First-principles data

monoclinic Li₄SiGeO₆ [Cm, #8], (010)-oriented surface, 9.5 Å thick layer by HSE06@PBE -> valence band maximum below the vacuum level 7.3 eV
wurtzite AlSb [P6₃mc, #186], (112̄0)-oriented surface, 8.8 Å thick layer by PBE+D3(BJ) -> valence band maximum below the vacuum level 5.0 eV; vs experiment: AlSb (phase not stated): ionisation energy = 5.22 eV (photothreshold)
orthorhombic TiRuO₄ [Cmmm, #65] by PBEsol+U -> net magnetization 0.2 μB/atom
orthorhombic Zr₂TaNb₂N₅ [Imm2, #44] by DFT-PBE -> atomic volume 11 Å³ per atom
tetragonal Ti₂AgIn [P4mm, #99] by AM05 -> computed band gap 0.0 eV
alpha-KHF₂, (100)-oriented surface, 14.0 Å thick layer by DFT-r2SCAN -> computed minimum direct band gap 7.818 eV
rhombohedral InGaNAs [R3m, #160] by r2SCAN+D3(BJ) -> density of states within about 0.2 eV of the Fermi energy 0.262 states/eV per atom
rocksalt AlN, Sn(Al) defect, substitution level 1/16 by DFT-HSE06 (remark: doubtful: the moment doesn't fit the electron count, so bands are partly filled on this k-mesh) -> computed widest DOS gap near the Fermi level E_F 3.156 eV, computed HOMO-LUMO energy gap ΔE_HL 0.000 eV, net spin magnetic moment per cell 0.750 μB, maximum local spin moment 0.324 μB; vs experiment: undoped AlN (2H, P63mc): band gap = 6.2 eV (300 K)
rhombohedral Bi₂Se₃ [R3̄m, #166] by HSE06@PBE -> computed minimum direct band gap 0.509 eV; vs experiment: band gap = 0.3 eV (quintuple-layer structure, ARPES)
hexagonal MoN [P6₃/mmc, #194], W(Mo) defect (site 1 of 2), biaxial ε_∥ = -0.8% on (0001), doping level 1/16 by PET-OMat-S (machine-learned potential) -> substitution energy E_sub 0.2 eV
hafnon (HfSiO₄), (110)-oriented surface, 9.4 Å thick layer by PBE0@PBE -> computed band gap 6.9 eV; vs experiment: bulk HfSiO4 (amorphous): band gap = 6.0 eV
InGaSe2 [R3m] by PET-MAD-S 1.6+D3(BJ) (machine-learned potential) (remark: without LO-TO splitting) -> highest phonon wavenumber at q = 0 (without LO–TO splitting) 267 cm⁻¹
Pt2GeSi [Pmn21], (100) surface, 7.3 Å film by DFT-PBEsol -> density of states within about 0.2 eV of the Fermi energy 0.400 states/eV per atom
monoclinic Sc₂AlN₃ [C2/m, #12], Sr(Sc) defect (site 1 of 2), doped with 6.25% strontium by DFT (LDA) (remark: doubtful) -> net spin magnetic moment per cell 0.006 μB, maximum local spin moment 0.001 μB
TaNbAl6 [C2/m] by SevenNet-0 (machine-learned potential) (remark: without LO-TO splitting) -> highest phonon wavenumber at q = 0 (without LO–TO splitting) 328 cm⁻¹
hexagonal Re₃N [P6̄m2, #187], (112̄0)-oriented surface, 7.0 Å thick layer by DFT (LDA) -> computed band gap 0.0 eV
Rh2CoNiTi3Al [Amm2] by DFT (LDA) (remark: doubtful) -> net magnetization 0.0 μB/atom
trigonal Al₂O₃ [P3₁21, #152], (0001)-oriented surface, 8.3 Å thick layer by HSE06@PBE -> computed minimum direct band gap 5.380 eV; vs experiment: bulk Al2O3 (R-3c): band gap = 8.8 eV
HfTe2 [P-3m1] by DFT (LDA) -> density of states within about 0.2 eV of the Fermi energy 0.311 states/eV per atom, avg. Fermi velocity v_F 5.270 10⁵ m/s
monoclinic HfZrGeSi₃N₈ [Pm, #6] by PET-MAD-S 1.6 (machine-learned potential) -> E_f -1.1 eV per atom
rhombohedral Ti₈C₅ [R3̄m, #166], V(C)⁰ defect (site 3 of 3), C-rich limit, 26-atom supercell by DFT-r2SCAN (remark: doubtful: it includes the strain energy of another functional's geometry) -> E_f 2.3 eV
t-BaSnF₄, two-dimensional (2D) nanosheet, 1L by DFT-PBEsol -> electron affinity χ 1.5 eV
ZrS2 [P21/c], (001) surface, 9.3 Å film by DFT-PBEsol -> surface energy per unit area 0.9 J/m²
Al2TaNbO8 [Cm], neutral O vacancy (site 8 of 8), 36-atom cell, from the pure elements by DFT-r2SCAN -> E_f 6.8 eV